DFT results

In experiments on ScCo3B2 (P6/mmm), the volume is 10.27 Å³/atom (diffraction). DFT-r2SCAN predicts that ScCo3B2 (space group P6/mmm) (no spin) has a volume of 10.0 Å³ per atom. DFT-r2SCAN predicts that Sc3Hg4C (space group R-3) has a density of 9.45 g/cm³, an energy above competing phases of 123 meV/atom, a cohesive energy of 2.99 eV/atom and a states at Fermi level of 0.67 per eV per atom. DFT-r2SCAN predicts that CsFeF4 (space group I-42m) has a volume of 23.8 Å³ per atom. DFT-r2SCAN gives Ho2NiPt6 (space group R-3m) a formation energy of -0.93 eV per atom. DFT-PBEsol gives Mg2B2O5 (space group P-1) a theoretical least direct gap of 5.22 eV. DFT-r2SCAN predicts that YAlTeO6 (space group P312) has a formation energy of -2.60 eV per atom. DFT-r2SCAN predicts that Mn3NiZnB4 (space group Imm2) has a magnetic moment of 0.83 μB per atom. r2SCAN+rVV10 gives Rb3Mn2As2Cl (space group I4mm) a theoretical band gap of 0.55 eV.